{"compound": "trigonal PdNi2", "space_group": "P-3m1", "method": "GGA-PBEsol", "remark": "doubtful", "spin polarisation near the Fermi level [%]": -76.51}
{"compound": "tetragonal Ba2RuSnO6", "space_group": "P4/mmm", "system": "-1% biaxial strain in the (001) plane", "method": "GGA-PBEsol", "remark": "doubtful", "spin polarisation near the Fermi level [%]": 6.91, "largest spin moment on one atom [μB]": 0.137}
{"compound": "tetragonal Fe2Pd3Ag3", "space_group": "P4mm", "method": "GGA-PBE", "spin polarisation near the Fermi level [%]": -72.03, "largest spin moment on one atom [μB]": 3.211}
{"compound": "rhombohedral Bi2RuFeO6", "space_group": "R3", "system": "-1% biaxial strain in the (0001) plane", "method": "GGA-PBE", "spin polarisation near the Fermi level [%]": 32.01, "largest spin moment on one atom [μB]": 3.565}
{"compound": "trigonal WMo2ReS8", "space_group": "P3m1", "system": "+1% biaxial strain in the (0001) plane", "method": "optB88-vdW", "spin polarisation near the Fermi level [%]": 15.51, "largest spin moment on one atom [μB]": 0.391}
{"compound": "tetragonal W4VN5", "space_group": "I4/m", "system": "at 4.5 GPa", "method": "LDA", "spin polarisation near the Fermi level [%]": 51.53}
{"compound": "trigonal NbV2O6", "space_group": "P-3m1", "system": "on the lattice of NbZr2O6", "method": "PBE+U", "spin polarisation near the Fermi level [%]": 81.76, "largest spin moment on one atom [μB]": 1.847}
{"compound": "tetragonal CsGaRe2O6", "space_group": "P4/mmm", "system": "+1.12% shear strain between [100] and [001]", "method": "GGA-PBEsol", "remark": "doubtful: the run may have ended in a false, metastable or unconverged electronic or spin state", "spin polarisation near the Fermi level [%]": -8.25, "largest spin moment on one atom [μB]": 0.029}
{"compound": "tetragonal MgCoTe2", "space_group": "P-4m2", "method": "revPBE", "remark": "not the ground state; doubtful", "spin polarisation near the Fermi level [%]": -30.62, "shear modulus (Hill average) [GPa]": 13.50, "Young's modulus (Hill average) [GPa]": 36.16, "elastic constant C11 [GPa]": 61.93, "elastic constant C12 [GPa]": 21.06, "elastic constant C13 [GPa]": 30.69}
{"compound": "Ba2Mn3As2O2", "space_group": "I-4m2", "system": "-2% uniaxial strain along [110]", "method": "GGA-PBE", "remark": "doubtful", "spin polarisation near the Fermi level [%]": -46.96}
{"compound": "Ba2PrSbO6", "space_group": "Fm-3m", "method": "GGA-PBEsol", "spin polarisation near the Fermi level [%]": 100, "largest spin moment on one atom [μB]": 1.802}
{"compound": "tetragonal PFeO3", "space_group": "P4mm", "system": "at 5 GPa", "method": "GGA-PBEsol", "spin polarisation near the Fermi level [%]": -18.94, "largest spin moment on one atom [μB]": 3.654}
{"compound": "lacunar spinel V4AlS8", "space_group": "F-43m", "method": "WC", "remark": "doubtful: the average over energy may be far from the value at the Fermi level itself, and can even change the other way", "spin polarisation near the Fermi level [%]": -14.66}
{"compound": "Fe2Co3Ag3", "space_group": "P4mm", "system": "+1.5% uniaxial strain along [001]", "method": "r2SCAN+rVV10", "remark": "doubtful", "spin polarisation near the Fermi level [%]": -68.01}
{"compound": "cubic MnTe2", "space_group": "Pa-3", "method": "GGA-PBEsol", "spin polarisation near the Fermi level [%]": -36.36, "largest spin moment on one atom [μB]": 3.157, "experiment": "ordered moment 4.28 μB (for Mn, at 4 K)"}
{"compound": "VSnS3Se", "space_group": "P3m1", "method": "GGA-PBE", "spin polarisation near the Fermi level [%]": 87.77, "largest spin moment on one atom [μB]": 1.481}
{"compound": "Sr2TiRuO6", "space_group": "P4/mmm", "system": "at 2 GPa", "method": "GGA-PBEsol", "remark": "doubtful", "spin polarisation near the Fermi level [%]": 20.67, "largest spin moment on one atom [μB]": 0.392}
{"compound": "B2 TiCu", "system": "started as P4/mmm", "method": "GGA-PBE", "spin polarisation near the Fermi level [%]": -9.37, "largest spin moment on one atom [μB]": 0.815}
{"compound": "L12 Fe3Ni", "space_group": "Pm-3m", "method": "GGA-PBEsol", "remark": "doubtful", "spin polarisation near the Fermi level [%]": 15.70, "shear modulus (Hill average) [GPa]": 98.33, "Young's modulus (Hill average) [GPa]": 249.6, "elastic constant C11 [GPa]": 247.8, "elastic constant C12 [GPa]": 146.3, "Poisson's ratio (Hill average)": 0.269}
{"compound": "AlB2-type ErSi2", "system": "+2% uniaxial strain along [0001]", "method": "GGA-PBEsol", "spin polarisation near the Fermi level [%]": -83.37, "largest spin moment on one atom [μB]": 2.392, "uniaxial stress, positive in tension [GPa]": 0.641}
{"compound": "tetragonal Sr2Fe2OS2F2", "space_group": "I4/mmm", "system": "+1% uniaxial strain along [100]", "method": "GGA-PBE", "remark": "doubtful", "spin polarisation near the Fermi level [%]": -49.05}
{"compound": "tetragonal ZrVN2", "space_group": "P4/mmm", "method": "AM05", "remark": "doubtful", "spin polarisation near the Fermi level [%]": 21.49, "largest spin moment on one atom [μB]": 0.444}
{"compound": "tetragonal La2RuVO6", "space_group": "P4/mmm", "system": "at 7.5 GPa", "method": "LDA", "spin polarisation near the Fermi level [%]": 43.92}
{"compound": "tetragonal EuAl4", "space_group": "I4/mmm", "method": "rev-vdW-DF2+U", "remark": "doubtful", "spin polarisation near the Fermi level [%]": 8.49}
{"compound": "C1b MnPtSb", "method": "GGA-PBE", "remark": "doubtful", "spin polarisation near the Fermi level [%]": 65.65}
{"compound": "tetragonal LaYV2O6", "space_group": "P4/mmm", "method": "r²SCAN", "remark": "not the ground state; doubtful", "spin polarisation near the Fermi level [%]": 99.50, "largest spin moment on one atom [μB]": 1.350}
{"compound": "BaSrRuTiO6", "space_group": "F-43m", "method": "GGA-PBE", "spin polarisation near the Fermi level [%]": -80.74}
{"compound": "hexagonal La2MoN2O2", "space_group": "P-6m2", "method": "GGA-PBEsol", "remark": "doubtful", "spin polarisation near the Fermi level [%]": -20.40}
{"compound": "VGe3", "space_group": "Pm-3n", "system": "+1.5% uniaxial strain along [111], other dimensions held", "method": "GGA-PBE", "remark": "doubtful", "spin polarisation near the Fermi level [%]": -32.59}
{"compound": "rhombohedral Hf2ZrV2S10", "space_group": "R3m", "method": "GGA-PBEsol", "remark": "doubtful", "spin polarisation near the Fermi level [%]": 58.50}
{"compound": "orthorhombic Mn2PAs", "space_group": "Pmn21", "system": "+3% biaxial strain in the (001) plane", "method": "GGA-PBEsol", "spin polarisation near the Fermi level [%]": -36.92, "largest spin moment on one atom [μB]": 1.700, "energy relative to the unstrained cell [meV/atom]": 18.45, "mean in-plane stress, positive in tension [GPa]": 7.320}
{"compound": "Li2FeO3", "space_group": "C2/m", "system": "-2% biaxial strain in the (001) plane", "method": "vdW-DF", "remark": "doubtful: the average over energy may be far from the value at the Fermi level itself, and can even change the other way", "spin polarisation near the Fermi level [%]": -99.86}